formula & symmetry & system & theory & remark & result & experiment \\
\hline
Li6PuZr2N6 & P-31m & - & HSE06 hybrid DFT & - & theoretical smallest valence-to-conduction band separation at the same k-point 2.53 eV; theoretical E$_{g}$^SOC 2.30 eV & - \\
SrTh(BO$_{3}$)$_{2}$ & #31 & - & HSE06 hybrid DFT & - & static dielectric constant 16.1 & - \\
HfTa$_{2}$ON$_{4}$ & #63 & - & HSE06 hybrid DFT & - & theoretical bandgap 2.73 eV & - \\
Mg$_{2}$In$_{2}$Se$_{5}$ (magnesium indium selenide) & #160 & - & r²SCAN+rVV10 & - & atomic volume 26.6 Å³ per atom & - \\
intermetallic Hf$_{16}$Ni$_{31}$HgAl$_{16}$ & #8 & - & r2SCAN meta-GGA & - & magnetic moment per atom 0.00 μB per atom & - \\
Cu5Mo4O12 & C2/m & (111) surface & r2SCAN meta-GGA & - & E$_{surf}$ 0.86 J/m2 & - \\
CsCu$_{2}$ZnGe (cesium copper zinc germanide) & #129 & - & r²SCAN+rVV10 & - & theoretical bandgap 0.00 eV & - \\
cubic Si$_{3}$N$_{4}$ & - & - & r²SCAN+rVV10 & - & atomic volume 8.2 Å³ per atom & Si3N4 (P63/m): volume = 10.42 Å³/atom (diffraction) \\
Cu$_{2}$MoO$_{4}$ (copper molybdenum oxide) & #70 & (001) surface & r2SCAN meta-GGA & - & E$_{surf}$ 0.21 J/m2 & - \\
TlLuO$_{2}$ (thallium lutetium oxide) & #166 & (10-17) surface & r2SCAN meta-GGA & may be polar & E$_{surf}$ 0.70 J/m2 & - \\
BeAl$_{2}$Si$_{2}$C$_{4}$ & #194 & - & HSE06 hybrid DFT & - & theoretical bandgap 1.06 eV & - \\
Ti$_{2}$Sb$_{3}$Se$_{2}$S$_{2}$(001) surface & #2 & - & r²SCAN+D4 & - & E$_{surf}$ 0.15 J/m2 & - \\
NbGaGe (niobium gallium germanide) & #63 & (131) surface & r2SCAN meta-GGA & on (131), next to Nb & activation barrier E$_{a}$ for H$_{2}$(ads) dissociation calculated with the r2SCAN functional 0.21 eV; r2SCAN TS energy for H$_{2}$ dissociation relative to the gas-phase molecule and clean surface -0.40 eV; DFT-r2SCAN energy of side-by-side H$_{2}$ dissociation products -0.67 eV & - \\
Ni$_{3}$InN (nickel indium nitride) & #194 & - & r2SCAN meta-GGA & - & shear modulus 61 GPa; Young modulus 161 GPa & - \\
CsIr$_{4}$GaAl$_{2}$Ge & #129 & - & r²SCAN+rVV10 & - & atomic volume 17.9 Å³ per atom & - \\
Zn$_{2}$NiO$_{4}$ (zinc nickel oxide) & #12 & - & r2SCAN meta-GGA & - & atomic volume 10.1 Å³ per atom & - \\
Li2GdSiO3N & Cm & - & r2SCAN meta-GGA & - & crystal density 5.25 g/cm³; decomposition energy (negative if stable) 80 meV/atom; atomization energy per atom 5.64 eV per atom & - \\
Sr$_{2}$CoAlO$_{6}$ (strontium cobalt aluminum oxide) & #225 & - & r2SCAN meta-GGA & - & crystal density 5.55 g/cm³; decomposition energy (negative if stable) 79 meV/atom; atomization energy per atom 5.29 eV per atom; electronic DOS g(E$_{F}$) 0.63 per eV per atom & - \\
orthorhombic SrSnO$_{3}$ & #62 & - & HSE06 hybrid DFT & - & magnetic moment per atom 0.00 μB per atom & - \\
Mg3SiTe & R-3m & interstitial H & the study of a defect (r²SCAN+rVV10, against HSE06's band edges) & - & ΔE$_{f}$ of the defect at midgap under optimal growth conditions for its formation 1.47 eV & - \\
Rb$_{2}$LiYH$_{6}$ (rubidium lithium yttrium hydride) & #225 & - & r2SCAN meta-GGA & - & E$_{form}$ -0.36 eV per atom & - \\
monoclinic As2Se3 & P21/c & - & r²SCAN+rVV10 & - & bulk modulus K 21 GPa & As2Se3 (amorphous): bulk modulus = 14 GPa \\
LaOs4B4 & P42/n & - & r2SCAN meta-GGA & - & E$_{form}$ -0.44 eV per atom & - \\
RuC & F-43m & - & r²SCAN+rVV10 & - & bulk modulus K 281 GPa & - \\
BaLa$_{3}$W$_{8}$Si$_{8}$C$_{4}$ & #123 & - & r2SCAN meta-GGA & - & magnetic moment per atom 0.00 μB per atom & - \\
Li$_{13}$W$_{15}$N$_{28}$ (lithium tungsten nitride) & #146 & - & r2SCAN meta-GGA & - & shear modulus 107 GPa; Young modulus 273 GPa & - \\
Ga$_{2}$(SeO$_{4}$)$_{3}$ & #148 & - & NEVPT2 & - & Cr³⁺ ⁴T2 band energy 1.92 eV; Cr³⁺ ⁴T1(F) band energy 2.92 eV & - \\
La$_{2}$MgAl$_{2}$O$_{7}$ (lanthanum magnesium aluminum oxide) & #113 & - & an estimate of Ce³⁺'s light (r²SCAN+U ΔSCF and a learned potential's force constants, scaled to measurement) & - & estimated Ce³⁺ 5d→4f emission energy 3.10 eV & - \\
Zn2SnS4 & I-4 & Ag on Zn's site & r²SCAN, against HSE06's band edges & - & acceptor ionization energy ΔE$_{A}$ from the valence band edge 0.84 eV; distance of the deepest charge transition level from the closer band edge 0.84 eV; defect luminescence band maximum 1.47 eV; classical capture barrier 2.03 eV & - \\
Ca$_{2}$CuO$_{3}$ (calcium copper oxide) & #71 & - & HSE06 (on a learned potential's structures, which DFT didn't relax again where its forces were small, with any size correction from that potential's own relaxations, and in HSE06's lattice) & here with no correction for the supercell's size & O vacancy migration barrier for 3D diffusion (HSE06) 2.05 eV & - \\
Na8Au2Te5Cl30 & P-1 & - & r²SCAN+rVV10 & - & E$_{form}$ -1.20 eV per atom & - \\
F6 Mg2 Ru1 & P4$_{2}$/mnm & - & r2SCAN meta-GGA & - & shear modulus 38 GPa; Young modulus 103 GPa & - \\